crystal; symmetry; case; lab value; functional; remark; result
CO2 (carbon dioxide); R-3m; at 6 GPa; CO2 (Pa-3) at ambient pressure: volume = 14.82 Å³/atom (150 K, diffraction); HSE06+D3; -; V/N 11.2 A^3/atom
BaLaIr; P3m1; -; -; PET-MAD-S 1.6 (machine-learned potential); -; ΔEf -0.46 eV/atom
BaSrZnP2; Cmc21; -; -; r²SCAN; -; ΔEf -1.12 eV/atom
Al2AsSb; P3m1; at 1 GPa; -; r²SCAN; -; ΔV/V -1.514 %
VSeBr; P21/m; -; -; PBEsol+DMFT; -; calculated band gap Eg 0.00 eV
InGa2Al2Sb5; R3m; -; -; GGA-PBEsol; doubtful: the gap is so narrow that the bands may be crossed or inverted; calculated minimum direct energy gap 0.081 eV
GaAlBi2; I-42d; -; -; PET-MAD-S 1.6 (machine-learned potential); -; bulk modulus B 44 GPa
WVMo2S8; P-6m2; on the lattice of WHfMo2S8; -; rVV10; without LO-TO splitting; maximum zone-center phonon frequency (no LO-TO splitting) 424 1/cm
Ti2MoVN4; P3m1; -; -; GGA-PBEsol; -; "C13 166.8 GPa; C33 744.8 GPa; C44 202.8 GPa; maximum atom-resolved spin moment 0.330 Bohr magnetons; isotropic Poisson ratio (VRH) 0.233; aggregate compressional wave velocity VP 9.454 km/s"
ZrSSe; P63mc; -; -; LDA; -; V/N 22.8 A^3/atom
SrAl2HfO6; R3; -; -; r²SCAN; without LO-TO splitting; maximum zone-center phonon frequency (no LO-TO splitting) 752 1/cm
La3AuAl3Si2; P-62m; -; -; HSE06; without LO-TO splitting; maximum zone-center phonon frequency (no LO-TO splitting) 299 1/cm